{"compound": "α-BiB3O6", "space_group": "C2, monoclinic", "experiment": "a = 7.116, b = 4.993, c = 6.508 Å (monoclinic, crystal structure from earlier work, on the paper's own axes), density 5.01 g/cm³", "method": "DFT (r2SCAN)", "c-axis length [Å]": 6.544, "D_calc [g/cm^3]": 4.945, "mean nearest-neighbour (NN) spacing [Å]": 1.447, "interaxial angle β in the conventional cell [°]": 105.1}
{"compound": "Ag2BiGaS4", "space_group": "I-4", "method": "r2SCAN+D3(BJ)", "direction-averaged hole mass mh (harmonic mean) [m₀]": 0.739}
{"compound": "HfSSe", "space_group": "P3m1, trigonal", "system": "under 1.5 GPa pressure", "method": "HSE06+D3(BJ)", "calculated bandgap energy [eV]": 0.78}
{"compound": "Ga4P3As", "space_group": "P3m1, trigonal", "method": "hybrid DFT (HSE06)", "D_calc [g/cm^3]": 4.413, "mean nearest-neighbour (NN) spacing [Å]": 2.381, "lattice parameter a [Å]": 3.891, "c-axis length [Å]": 12.82, "average distance from the Ga site to its 4 nearest neighbors [Å]": 2.390}
{"compound": "CsRbThPbS4", "space_group": "P2/m, monoclinic", "method": "hybrid DFT (HSE06)", "atomic volume [Å^3/atom]": 31.2}
{"compound": "Mg2Y3Al", "space_group": "P-3m1, trigonal", "method": "DFT (PBEsol)", "atomic volume [Å^3/atom]": 25.0}
{"compound": "BeZnCd2SeTe3", "space_group": "Amm2, orthorhombic", "method": "DFT (r2SCAN)", "calculated bandgap energy [eV]": 1.21}
{"compound": "Nb2GaC MAX phase", "space_group": "P63/mmc, hexagonal", "system": "under biaxial strain of -0.75% in the (0001) plane", "method": "PBEsol+DMFT", "calculated bandgap energy [eV]": 0.00}
{"compound": "wurtzite MgSe", "space_group": "P63mc, hexagonal", "system": "under biaxial strain of -1.5% in the (10-10) plane", "method": "DFT (r2SCAN)", "atomic volume [Å^3/atom]": 25.9}
{"compound": "GePtS2Se2", "space_group": "Imm2", "system": "on the lattice of SnPtS2Se2", "method": "GW (G0W0 from r2SCAN)", "calculated Eg^dir [eV]": 1.151}
{"compound": "LiAgAl2TeSe3", "space_group": "Cm, monoclinic", "method": "DFT (PBEsol)", "atomic volume [Å^3/atom]": 24.6}
{"compound": "Ta3W4Nb", "space_group": "Pmm2, orthorhombic", "method": "DFT (PBEsol)", "heat of formation [eV atom⁻¹]": 0.08}
{"compound": "MoAs", "space_group": "P-6m2, hexagonal", "system": "uniaxially strained by -1% along [0001]", "method": "SevenNet-0 (machine-learned potential)", "strain energy Es [meV per atom]": 0.826, "uniaxial stress (tension positive) [GPa]": -1.635}
{"compound": "MgCN2", "space_group": "P63/mmc, hexagonal", "system": "shear strain of +6.75% between the [1-100] and [0001] directions", "method": "DFT (r2SCAN)", "εs": 8.2}
{"compound": "CaZnAl", "space_group": "P4/nmm, tetragonal", "method": "DFT (PBEsol)", "calculated bandgap energy [eV]": 0.00}
{"compound": "TaWMo2Si8", "space_group": "Pmmm, orthorhombic", "method": "DFT (PBEsol)", "calculated bandgap energy [eV]": 0.00}